Calculated properties

A sheet of ordered W$_{0.5}$Mo$_{0.5}$S$_{1.5}$Se$_{0.5}$ (uniaxially strained in-plane by +1.6%, normal to a shortest lattice vector, remaining dimensions unchanged) was studied in DFT-LDA (remark: doubtful), where its ionization potential equals 6.07 eV.
Within GGA-PBE, trigonal ordered Sn$_{0.5}$Si$_{0.5}$Pb$_2$ (P3m1, no. 156) is found to have a density of states within about 0.4 eV of the Fermi level of 0.288 states/eV per atom.
Within PW91, a sheet of Bi$_3$SbTe$_6$ is found to have an electron affinity of 4.33 eV.
Cd2Hg3S3Se2 (R3m) was studied in PET-OMAD-S (machine-learned potential) (remark: without LO-TO splitting), where its highest zone-center phonon frequency equals 273 cm⁻¹.
Within LDA (VWN), tetragonal LaCuOSe (lanthanum copper oxyselenide) (P4/nmm, no. 129) is found to have a mean electron effective mass of 0.57 electron masses.
monoclinic Sr$_2$PtSeO$_6$ (C2/m, no. 12) (in the unit cell of Sr$_2$PtTeO$_6$) was studied in GGA-PBEsol, where its lowest optical phonon at the zone centre (negative if imaginary) equals 76.13 cm⁻¹, its mean electronic relative permittivity equals 4.011 and its long-wavelength refractive index (mean over directions) equals 2.003.
Within revPBE+D3(BJ), 1T-SnSe2 (P-3m1) (+0.75% uniaxial strain along [11-20]) (remark: without LO-TO splitting) is found to have a highest zone-center phonon frequency of 240 cm⁻¹.
cubic SrF2 (Fm-3m) (+1.6% biaxial strain in the (110) plane, other dimensions held) was studied in PBE+D3(BJ), where its mean electron effective mass equals 0.51 electron masses.
Within GGA-PBEsol, monoclinic CuGaW$_2$O$_8$ (P2, no. 3) ([001]–[010] shear strain: +1.5%) is found to have a computed band gap of 0.59 eV.
Within PET-OMat-S (machine-learned potential), rhombohedral TaVCSi (R3m, no. 160) (under 10 GPa) is found to have a volume of 12.3 Å³ per atom.
Within GGA-PBE, tetragonal Sn$_2$ZrPbO$_6$ (P4/mmm, no. 123) is found to have a mean electron effective mass of 0.26 electron masses.
Within SevenNet-l3i5 (machine-learned potential), RbLaZr2O6 (P4/mmm) is found to have a formation energy of -3.11 eV per atom.
tetragonal ordered Ba$_{0.5}$Sr$_{0.5}$TiO$_3$ (P4mm, no. 99) was studied in GW (G0W0 from PBE), where its computed band gap equals 3.35 eV. Experimentally, Ba0.5Sr0.5TiO3 (alloy, Pm-3m) has an optical gap of 3.2 eV (film, spin-coated at 8000 rpm on Si, annealed at 850 C, Tauc plot from reflectance).
Within DFT-LDA, tetragonal CaCr$_2$PAs (I4mm, no. 107) is found to have a density of states within about 0.2 eV of the Fermi level of 0.936 states/eV per atom, a spin polarisation near the Fermi level of 24.85 % and a largest spin moment on one atom of 1.187 μB.
Within r2SCAN+rVV10, monoclinic NbPtS$_2$Se$_2$ (C2/m, no. 12) is found to have a formation energy of -0.64 eV per atom.
Within BLYP, orthorhombic CsAuAgCl$_3$ (Ama2, no. 40) (under biaxial strain of +3.6% in the (001) plane) is found to have a computed smallest direct gap of 2.048 eV.
monoclinic ordered Ge$_{1.5}$Si$_{1.5}$N$_4$ (C2, no. 5) (under biaxial strain of -2% in the (010) plane) was studied in PET-OMat-S (machine-learned potential), where its volume equals 10.5 Å³ per atom.
tetragonal ordered CdSe$_{0.5}$Te$_{0.5}$ (P-4m2, no. 115) (under biaxial strain of +2% in the (001) plane) was studied in optB88-vdW, where its volume equals 33.4 Å³ per atom.
Within bond-order (force field), ZB gallium arsenide (uniaxial strain ∥ [111]: -1.5%) is found to have a volume of 22.5 Å³ per atom. Measurements on unstrained GaAs (F-43m) find a volume of 22.59 Å³/atom (diffraction).
Sc2InAl2N5 (R-3m) was studied in PET-MAD-S 1.6+D3(BJ) (machine-learned potential) (remark: without LO-TO splitting), where its highest zone-center phonon frequency equals 737 cm⁻¹.
Within GGA-PBE, trigonal HfV$_2$Si$_3$C$_6$ (P31m, no. 157) is found to have a density of states within about 0.4 eV of the Fermi level of 0.443 states/eV per atom.
orthorhombic CaFe$_2$O$_4$ (calcium ferrite) (Cmcm, no. 63) (uniaxial strain ∥ [001]: -1%) was studied in GGA-PBEsol, where its longest distance from O to its first shell of neighbours equals 2.088 Å and its mean transverse strain equals 0.138 %.
Within r2SCAN meta-GGA, hexagonal RePBr (P-6m2, no. 187) is found to have a density of states within about 0.2 eV of the Fermi level of 0.817 states/eV per atom.
Within GGA-PBEsol, hexagonal diamond silicon (P6$_3$/mmc, no. 194) (under biaxial strain of +3.6% in the (0001) plane) is found to have a lattice constant a of 3.964 Å, a lattice constant c of 6.255 Å, a density of 2.192 g/cm³, a mean distance to the nearest neighbour of 2.376 Å, a shortest distance from Si to its first shell of neighbours of 2.376 Å and a longest distance from Si to its first shell of neighbours of 2.409 Å. Experimentally, unstrained Si (α) has a density of 2.33 g/cm³ (298 K). Experimentally, unstrained Si (δ-Si, α-La type, P63/mmc) has a = 3.8, c = 6.28 Å (decompressed from β-Si).
monoclinic IrPt$_2$NiSi$_4$ (Pm, no. 6) (under biaxial strain of +1% in the (010) plane) was studied in SevenNet-0 (machine-learned potential), where its volume equals 14.4 Å³ per atom.
PtPd2NiGe4 (Pm) was studied in GGA-PBE, where its formation energy equals -0.41 eV per atom.
Within optB88-vdW, tetragonal NaYGe$_2$O$_6$ (P4/mmm, no. 123) (under 4 GPa) is found to have a volume of 10.6 Å³ per atom.
tetragonal NaAlH$_4$ (sodium alanate) (P4$_2$/nmc, no. 137) was studied in GGA-PBEsol, where its computed band gap equals 3.49 eV.
Ba2SmCu3O7 (Pmmm) was studied in GGA-PBEsol, where its net magnetic moment equals 0.35 μB per atom.
Within r2SCAN meta-GGA, orthorhombic Ba$_2$Sn$_3$ (Immm, no. 71) (under biaxial strain of +1.6% in the (010) plane) is found to have a density of states within about 0.2 eV of the Fermi level of 0.502 states/eV per atom.
Mg3P2 (P-3m1) was studied in r2SCAN meta-GGA, where its elastic constant C13 equals 30.75 GPa, its elastic constant C33 equals 111.1 GPa, its elastic constant C44 equals 32.51 GPa, its Poisson's ratio (Hill average) equals 0.300, its longitudinal speed of sound in a polycrystal equals 6.787 km/s and its transverse speed of sound in a polycrystal equals 3.629 km/s.
Within GFN1-xTB (tight binding), trigonal AlB$_3$N$_2$P$_2$ (P3m1, no. 156) is found to have a volume of 10.5 Å³ per atom.